Simulation summary

- monoclinic CdSnSiO5 (#15): DFT-r2SCAN electron band mass 0.33 m₀
- scheelite-type CaMoO4 (I41/a), +1% biaxial strain in the (001) plane: DFT-PBEsol volume 12.9 Å³/atom [expt.: unstrained CaMoO4 (I41/a): volume 12.99 Å³/atom (298 K, diffraction)]
- GeSi5C6 (Pmm2): DFT-r2SCAN isotropic shear modulus μ (Hill approximation) 196.1 GPa, polycrystalline Young's modulus (Hill) 453.9 GPa, Poisson's ratio (Voigt–Reuss–Hill average) 0.157, empirically estimated Vickers hardness 29.61 GPa, polycrystalline P-wave velocity 11.37 km s⁻¹
- tetragonal MgPbSeS (#109): DFT-r2SCAN formation energy -1.03 eV atom⁻¹
- diindium pentatelluride(I): DD-RSH-CAM calculated energy gap 1.28 eV
- monoclinic Cd3ZnHgSe4Te (#8): MACE-MPA-0 (machine-learned potential) incompressibility 40 GPa
- NbMo2Se2Te4 (P3m1), -4.5% biaxial strain in the (0001) plane, other dimensions held: r2SCAN+rVV10 electronic density of states near the Fermi level (within about 0.2 eV) 0.424 states/eV per atom, total energy per atom referenced to zero strain 57.00 meV/atom, average in-plane stress (tensile positive) -8.931 GPa
- CaAg2In (Fm-3m), at 1.5 GPa: r2SCAN-L volume 21.3 Å³/atom
- monoclinic cobalt nickel telluride (CoNiTe4) (#14): PBEsol+DMFT calculated energy gap 0.00 eV
- MnFeB2 (Amm2), +1.5% biaxial strain in the (001) plane: MACE-MPA-0 (machine-learned potential) minimum optical phonon frequency ω_min at the Γ point (imaginary modes negative) 189.5 1/cm
- 4H-silicon carbide (#186), P = 5 GPa: MEAM (force field) volume 10.1 Å³/atom [expt.: SiC (R3m) at ambient pressure: volume 10.35 Å³/atom (diffraction)]
- monoclinic ZrTe2S (#11), using the TiTe2S cell parameters: HSE06+D3(BJ) calculated energy gap 0.00 eV
- hexagonal scandium hafnium nitride (ScHfN2) (#194): DFT-PBEsol room-temperature resistivity 15.8 μΩ·cm
- rhombohedral silver gold oxide (Ag3AuO2) (#166): MS1 formation energy -0.06 eV atom⁻¹
- trigonal zirconium molybdenum telluride (ZrMo2Te6) (#162): optB88-vdW formation energy -0.32 eV atom⁻¹
- Rh4S3OCl4 (P3m1): r2SCAN+rVV10 formation energy -0.78 eV atom⁻¹